Computed values

chalcostibite CuSbS2 [Pnma, orthorhombic], under 4.5 GPa pressure by AK13 -> computed VBM–CBM gap 1.2 eV; vs lab value: CuSbS2 (Pnma) at ambient pressure: band gap 1.4 eV (powder, diffuse reflectance)